GGA-PBEsol gives K2GeAs2 in Ibam (+1% biaxial strain in the (001) plane) a calculated VBM–CBM gap of 0.8 eV.
PET-OMAD-S (machine-learned potential) gives Cs₂PbPBr in Cmmm, #65 a minimum optical phonon frequency ω_min at the Γ point (imaginary modes negative) of 14.51 1/cm.
HSE06@PBE predicts that tetragonal TlInTe₂ in I4/mcm, #140 (+1.5% [100]/[001] shear strain) has a calculated minimum vertical band gap of 1.142 eV.
As measured, NiCr2O4 (Fd-3m) has a volume of 10.24 Å³/atom (302 K, diffraction). MACE-MPA-0 (machine-learned potential) gives NiCr2O4 in Fd-3m a mean atomic volume of 11 Å³ per atom.
GGA-PBEsol predicts that Hf₄TiCN₄ in R3m, #160 (under biaxial strain of -3% in the (0001) plane) has a lattice strain perpendicular to the (0001) planes of 2.428 %.
PET-MAD-S 1.6 (machine-learned potential) gives Li₂SiWO₆ in P4/m, #83 a minimum optical phonon frequency ω_min at the Γ point (imaginary modes negative) of -206.7 1/cm.
GGA-PBEsol gives GePb₃C₃Sn in Pm, #6 (under biaxial strain of +1% in the (100) plane) a density of states N(E) averaged over approximately E_F ± 0.2 eV of 0.181 states/eV per atom, an E_strained − E_unstrained of 1.877 meV/atom and a half-trace of the in-plane stress tensor (compression negative) of 1.555 GPa.
GGA-PBE predicts that Sc₂GeSiO₇ in Cm, #8 (keeping the In₂GeSiO₇ lattice) has a calculated VBM–CBM gap of 4.1 eV.
PET-OMAD-S (machine-learned potential) predicts that Hg₅Se₄Te in Imm2, #44 has a minimum optical phonon frequency ω_min at the Γ point (imaginary modes negative) of 13.62 1/cm.
B3LYP predicts that InAl₅N₆ in P3m1, #156 (keeping the InGa₅N₆ lattice) has a calculated minimum vertical band gap of 2.869 eV.
r2SCAN meta-GGA gives Zn₃S₂Te in I-4m2, #119 (-4.5% (001) biaxial strain, out-of-plane dimension fixed) an E_strained − E_unstrained of 46.53 meV/atom and a half-trace of the in-plane stress tensor (compression negative) of -8.199 GPa.
MACE-MPA-0 (machine-learned potential) predicts that Sn3SiO8 in R-3 (+3% uniaxial strain along [11-20], other dimensions held) has an E_strained − E_unstrained of 11.24 meV/atom and an axial stress under uniaxial loading (tensile positive) of 11.13 GPa.
r2SCAN meta-GGA predicts that CdMnSSe in Cm, #8 (+2.4% [010]/[001] shear strain) has a largest local magnetic moment (spin contribution) of 4.303 μ_B.
GGA-PBE gives Li₃As in P6₃/mmc, #194 (keeping the Li₃Sb lattice) (remark: without LO-TO splitting) a highest Γ-point phonon frequency of 371 1/cm.
PBE+D3(BJ) gives SnSSe in P-3m1, #164 (under biaxial strain of -1.6% in the (0001) plane) an E_strained − E_unstrained of 5.227 meV/atom and a half-trace of the in-plane stress tensor (compression negative) of -2.230 GPa.
Experiment gives Al2S3 (P61) a band gap of 4.1 eV. GGA-PBE predicts that Al₂S₃ in Cc, #9 has a calculated minimum vertical band gap of 2.835 eV.
r2SCAN+D3(BJ) predicts that 2H-CuGaO₂ in P6₃/mmc, #194 (under biaxial strain of +2% in the (0001) plane) (remark: doubtful) has a hole effective mass m_h* harmonically averaged over directions of 3.353 m_0.
PET-MAD-S 1.6 (machine-learned potential) predicts that Ga₂BP₃ in Imm2, #44 has a minimum optical phonon frequency ω_min at the Γ point (imaginary modes negative) of 114.6 1/cm.
rev-vdW-DF2 predicts that IrPt₃Ge₂Si₂ in Pm, #6 (under biaxial strain of +1% in the (001) plane) has a density of states N(E) averaged over approximately E_F ± 0.2 eV of 0.283 states/eV per atom, an E_strained − E_unstrained of 2.735 meV/atom and a half-trace of the in-plane stress tensor (compression negative) of 2.694 GPa.
GGA-PBEsol gives ScGaN2 in Pna21 a mean atomic volume of 13 Å³ per atom.
SevenNet-l3i5 (machine-learned potential) predicts that GaAl2B2N5 in Cm (+2% uniaxial strain along [001], other dimensions held) has an E_strained − E_unstrained of 4.220 meV/atom and an axial stress under uniaxial loading (tensile positive) of 7.629 GPa.
r2SCAN meta-GGA predicts that HfWTi₂O₈ in Imm2, #44 (-1.6% axial strain in the [010] direction) has a cell parameter a of 6.579 angstrom, a cell length b of 6.569 angstrom, a lattice parameter c of 6.171 angstrom, a ρ of 7.297 g/cm^3, a mean NN distance of 1.976 angstrom and a shortest center-to-vertex distance in the Ti coordination polyhedron of 1.972 angstrom.
DFT-LDA predicts that a sheet of NiO (-2% biaxial strain in its plane) has a density of states N(E) averaged over approximately E_F ± 0.2 eV of 1.119 states/eV per atom, a DOS spin polarization near E_F of -14.75 % and a largest local magnetic moment (spin contribution) of 0.480 μ_B.
GGA-PBE gives WNb₂C₃ in P-3m1, #164 (under biaxial strain of -2% in the (0001) plane) a mean atomic volume of 11 Å³ per atom.